[HSE06] Y2InAlN4 (space group Pm, monoclinic): length of lattice vector a = 5.465 Å, b = 3.590 Å, c lattice constant = 6.250 Å
[HSE06] Ca5Ge3O11 (space group P-1, triclinic), Ga incorporated on the Ge sublattice (Ga_{Ge}) (site 2 of 3), 1-in-6 replacement: length of lattice vector a = 7.035 Å, b = 7.033 Å, c lattice constant = 11.08 Å, average distance from the dopant site to its 4 nearest neighbors = 1.839 Å, volumetric strain based on volume per atom = 1.394 %
[r2SCAN] Hf4NbC5 (space group I4/m): length of lattice vector a = 7.278 Å, c lattice constant = 4.607 Å, crystallographic density Dx = 11.80 g cm⁻³, mean NN distance = 2.286 Å, minimum interatomic distance = 2.274 Å
[PBEsol] Tb2CoGa8 (space group P4/mmm), Ge substituting for Ga (site 2 of 3), 12.5% Ge (remark: not the ground state): length of lattice vector a = 4.151 Å, c lattice constant = 10.97 Å, average distance from the dopant site to its 12 nearest neighbors = 2.963 Å, volumetric strain based on volume per atom = 0.430 %
[r2SCAN] A15 V3Sn, Pt incorporated on the Sn sublattice (Pt_{Sn}), 1-in-8 replacement: length of lattice vector a = 4.915 Å, average distance from the dopant site to its 12 nearest neighbors = 2.695 Å, volumetric strain based on volume per atom = -1.226 %
[PBEsol] Sc5Bi4Se, (001) film, about 15 Å thick (on the ordered crystal's own axes): length of lattice vector a = 4.135 Å, mean NN distance = 2.825 Å, height difference Δz between the highest and lowest atoms = 11.86 Å
[r2SCAN] Zr3In (space group I4/mmm, tetragonal): length of lattice vector a = 4.371 Å, c lattice constant = 9.439 Å
[r2SCAN+D3(BJ)] In4S3Se3 (space group Pm, monoclinic): length of lattice vector a = 9.712 Å, b = 3.872 Å, c lattice constant = 13.64 Å, crystallographic density Dx = 5.160 g cm⁻³, mean NN distance = 2.555 Å, β (conventional cell) = 96.34 °
[r2SCAN] MgYAg6 (space group C2/m), Pb substituting for Ag (next to 8 Ag, 3 Mg and 1 Y), 16.7% Pb: length of lattice vector a = 9.598 Å, b = 4.456 Å, c lattice constant = 8.528 Å, average distance from the dopant site to its 12 nearest neighbors = 3.098 Å, volumetric strain based on volume per atom = 7.712 %
[r2SCAN] Zn2Sn2P3As (space group C2, monoclinic): length of lattice vector a = 12.78 Å, b = 5.697 Å, c lattice constant = 5.708 Å, β (conventional cell) = 116.5 °
[HSE06] SnGeO4 (space group C2/m, monoclinic): length of lattice vector a = 14.04 Å, b = 3.030 Å, c lattice constant = 10.10 Å
[r2SCAN] Pt3NiCuAl3 (space group R3, rhombohedral), Pd incorporated on the Ni sublattice (Pd_{Ni}), 1-in-4 replacement: length of lattice vector a = 6.771 Å, c lattice constant = 8.433 Å, average distance from the dopant site to its 13 nearest neighbors = 2.780 Å, volumetric strain based on volume per atom = 0.887 %
[r2SCAN] PtAu15 (space group P-6m2, hexagonal): length of lattice vector a = 5.725 Å, c lattice constant = 9.824 Å
[r2SCAN] CuAl2-type Ta2Ni: length of lattice vector a = 6.195 Å, c lattice constant = 4.843 Å [experimental value: a = 6.197, c = 4.86 Å (diffraction)]
[r2SCAN] anatase TiO2: length of lattice vector a = 3.787 Å, c lattice constant = 9.589 Å, crystallographic density Dx = 3.858 g cm⁻³, mean NN distance = 1.937 Å, Ti–neighbour distance averaged over the 6 closest atoms = 1.954 Å [experimental value: a = 3.785, c = 9.513 Å (anatase, powder, diffraction database), density 3.84 g/cm³ (anatase, theoretical density)]
[r2SCAN] CuB2SnO6 (space group P-1, triclinic), S incorporated on the O sublattice (S_{O}) (site 1 of 3), 1-in-18 replacement: length of lattice vector a = 4.714 Å, b = 4.771 Å, c lattice constant = 5.672 Å, ⟨dNN⟩ at the dopant site = 1.805 Å, volumetric strain based on volume per atom = 5.744 %